{"compound": "RbAsS2", "space_group": "C2/c", "system": "temperature: 300", "method": "Boltzmann equation in r2SCAN+rVV10", "mean phonon Γ/ω (r2SCAN+vdW, 300 K) [%]": 10.8}
{"compound": "Zr8ON7", "space_group": "Fm-3m", "method": "DFT-r2SCAN", "net magnetic moment μ [μ_B/atom]": 0.00}
{"compound": "Co2MnScSi2", "space_group": "P21/m", "method": "DFT-r2SCAN", "bulk modulus B_0 [GPa]": 147}
{"compound": "BiMgBaH", "space_group": "P4/nmm", "system": "(103) surface plane", "method": "DFT-r2SCAN", "remark": "may be polar", "specific surface energy [J/m²]": 0.60}
{"compound": "hexagonal close-packed molybdenum", "method": "DFT-r2SCAN", "volume per atom [Å³/atom]": 16.0, "measured": "Mo (Im-3m): volume 15.59 Å³/atom (diffraction)"}
{"compound": "GdNdO3", "space_group": "Pna21", "method": "DFT-HSE06", "remark": "4f levels left out", "calculated E_g^dir [eV]": 5.67}
{"compound": "NiY5Se4", "space_group": "I4/m", "method": "DFT-r2SCAN", "remark": "the magnetic order is undecided", "max. atomic moment [Bohr magnetons]": 0.08, "magnetisation μ_0M [T]": 0.04, "Fermi-level spin polarization magnitude [%]": 52}
{"compound": "Sb6Te2Se", "space_group": "P-3m1", "method": "r2SCAN+rVV10", "formation energy from the elements [eV per atom]": -0.08}
{"compound": "Al3Ga2YLa2O12", "space_group": "I41/acd", "system": "temperature: 300, mass of: Y, mass: 138.9", "method": "Boltzmann equation in r2SCAN, with Y's mass set to 138.9", "average lattice thermal conductivity at 300 K (BTE, r2SCAN) with the atomic mass of one element changed [W/m·K]": 6.48, "largest principal value of the r2SCAN BTE lattice thermal conductivity tensor at 300 K with the mass of one element artificially altered [W/m·K]": 7.20, "smallest principal component of the lattice thermal conductivity tensor at 300 K from the Boltzmann transport equation with r²SCAN and a modified mass for one element [W/m·K]": 6.11, "κ_lat anisotropy ratio (max/min) at 300 K from the r2SCAN phonon BTE with mass substitution on a single element": 1.18, "orientationally averaged lattice thermal conductivity κ_l at 300 K with monoisotopic elements and mass substitution on one species (Peierls–Boltzmann equation, r2SCAN) [W/m·K]": 6.48, "r²SCAN BTE mode-averaged phonon linewidth normalized by frequency at 300 K with mass substitution on one element [%]": 1.57}
{"compound": "CdI2-type stannic selenide", "method": "DFT-HSE06", "calculated energy gap [eV]": 1.30, "measured": "band gap 1.0 eV (n-type)"}
{"compound": "AuSr2Ge3", "space_group": "P6/mmm", "method": "DFT-r2SCAN", "shear modulus [GPa]": 38, "Young's modulus (Y) [GPa]": 93}
{"compound": "Zn8MgCa5O2N8", "space_group": "P63mc", "system": "(10-11) surface plane", "method": "DFT-r2SCAN", "remark": "may be polar", "specific surface energy [J/m²]": 1.69}